Simulation summary

Zn$_{6}$SeTe$_{5}$ (P3m1), uniaxial [1-100] strain of -2% / vdW-DF-cx / hole mass (harmonic mean over directions): 0.252 m_e / energy relative to the unstrained cell: 2.071 meV/atom / uniaxial stress, positive in tension: -1.145 GPa
SnSi$_{4}$C$_{5}$ (R3m) / PET-MAD-S 1.6 (machine-learned potential) / lowest optical phonon at the zone centre (negative if imaginary): 102.6 cm⁻¹
PdNi$_{3}$GeSi$_{3}$ (Pm) / BLYP / volume: 14.3 Å³ per atom
In6TeSSe4 (Cm, monoclinic), -3.6% biaxial strain in the (001) plane / PBE+D3(BJ) / volume: 26.6 Å³ per atom
AsAl3B4N8 (Pmm2) / DFT-LDA / density of states within about 0.4 eV of the Fermi level: 0.268 states/eV per atom
Ga$_{2}$NP (P3m1), under biaxial strain of -1% in the (0001) plane / WC / density of states within about 0.2 eV of the Fermi level: 0.091 states/eV per atom
Ca$_{3}$SO$_{6}$ (P2$_{1}$/m) / DFT-LDA / volume: 12.9 Å³ per atom
LiTaF$_{3}$ (P6$_{3}$/mmc) / DFT (PBEsol) / volume: 17.1 Å³ per atom
LaTiAl$_{4}$ (P6/mmm), uniaxial [11-20] strain of +1.5% / r2SCAN+SOC / volume: 20.3 Å³ per atom
KGaSSe (P3m1) / PBE+D3(BJ) / volume: 28.7 Å³ per atom
In$_{5}$AlN$_{6}$ (R3), -3.6% (0001) biaxial strain, out-of-plane dimension fixed / WC / calculated band gap: 0.36 eV
Co2Cu2Al (Imm2), -1% uniaxial strain along [100] / WC / magnetic moment: 0.50 μB per atom
monoclinic Li2ZrO3 (C2/c), +1% biaxial strain in the (001) plane / RPBE (remark: doubtful) / hole mass (harmonic mean over directions): 1.520 m_e
PtSTe (P3m1), P = 0.5 GPa / r2SCAN+D3(BJ) / lattice constant a: 3.822 Å / lattice constant c: 4.885 Å / density: 9.533 g/cm³ / mean distance to the nearest neighbour: 2.537 Å / shortest distance from S to its first shell of neighbours: 2.496 Å / longest distance from S to its first shell of neighbours: 2.496 Å
α-V2O5 (Pmmn), +3% biaxial strain in the (100) plane / r2SCAN meta-GGA / lattice constant a: 3.481 Å / lattice constant b: 11.94 Å / lattice constant c: 4.402 Å / density: 3.303 g/cm³ / mean distance to the nearest neighbour: 1.694 Å / shortest distance from O to its first shell of neighbours: 1.589 Å; vs lab value: V2O5 (Pmmn): a = 3.545, b = 11.498, c = 4.345 Å (diffraction, on the paper's own axes); unstrained V2O5 (Pmmn): density = 3.357 g/cm³
Ba$_{2}$Ag$_{2}$PSb (P-6m2) / SevenNet-0 (machine-learned potential) / elastic constant C44: 16.73 GPa